Computed values

Calculations on Nb<sub>2</sub>Cu (Fmmm, no. 69) with r2SCAN meta-GGA yield an atomic volume of 15.9 A^3/atom.
With r2SCAN meta-GGA, we obtain for Ca<sub>2</sub>PbF<sub>6</sub> (P-6, no. 174) an atomic volume of 13.1 A^3/atom.
Calculations on Na3Zn2SbO6 (C2/m) with r2SCAN meta-GGA yield an atomic volume of 11.1 A^3/atom.
With r2SCAN meta-GGA, we obtain for YBeAlO4 (Pnma) an atomic volume of 10.4 A^3/atom.
With r²SCAN+rVV10, we obtain for SrSiN<sub>2</sub> (P2<sub>1</sub>/c, no. 14) an atomic volume of 13.6 A^3/atom. In the lab, it shows a volume of 13.71 Å³/atom (150 K, diffraction).
Calculations on SnO(SO<sub>4</sub>) (P-1, no. 2) with HSE06 hybrid DFT yield an atomic volume of 12.7 A^3/atom.
Calculations on ZnMo<sub>2</sub>O<sub>7</sub> (P2<sub>1</sub>, no. 4) with r2SCAN meta-GGA yield an atomic volume of 18.1 A^3/atom.
Calculations on PbLu<sub>6</sub>Bi<sub>9</sub>Te<sub>24</sub> (Cm, no. 8) with r²SCAN+rVV10 yield an atomic volume of 34.0 A^3/atom.
With r²SCAN+rVV10, we obtain for rock-salt YSb (Fm-3m) an atomic volume of 29.6 A^3/atom. Experimentally, it has a volume of 29.28 Å³/atom (diffraction).
Calculations on RbAgF<sub>4</sub> (I4/mcm, no. 140) with r²SCAN+rVV10 yield an atomic volume of 17.5 A^3/atom.
With r²SCAN+rVV10, we obtain for Zn2Pt2W3MoS16 (Cmm2) an atomic volume of 25.5 A^3/atom.
With r2SCAN meta-GGA, we obtain for Na<sub>2</sub>Ho<sub>3</sub>Ir<sub>4</sub>Ge<sub>10</sub> (P4/mbm, no. 127) an atomic volume of 19.3 A^3/atom.
With r2SCAN meta-GGA, we obtain for CsRbBa<sub>2</sub>Zr<sub>2</sub>Nb<sub>2</sub>O<sub>12</sub> (P-4m2, no. 115) an atomic volume of 14.2 A^3/atom.
With r²SCAN+D4, we obtain for SiAs<sub>2</sub>Te<sub>4</sub> (R-3m, no. 166) an atomic volume of 26.9 A^3/atom.
With r2SCAN meta-GGA, we obtain for pyrochlore La2Ti2O7 (Fd-3m) an atomic volume of 12.9 A^3/atom. As measured, La2Ti2O7 (P21) has a volume of 12.65 Å³/atom (diffraction).
With r2SCAN meta-GGA, we obtain for half-Heusler HfPtGe (F-43m, no. 216) an atomic volume of 19.2 A^3/atom.